First-principles data

* alpha-ZrSi: optB88-vdW lattice constant a 7.034 Å, lattice constant b 3.805 Å, lattice constant c 5.328 Å; vs measured: a = 6.993, b = 3.784, c = 5.3 Å (powder, Debye-Scherrer XRD, on the paper's own axes)
* wurtz-kesterite Li2ZnSnSe4: PBE0 lattice constant a 6.736 Å, lattice constant b 7.076 Å, lattice constant c 10.743 Å, cell angle β 128.80 degrees; vs measured: a = 6.685, b = 7.03 Å (single crystal, 296 K, single-crystal X-ray diffraction, on the paper's own axes)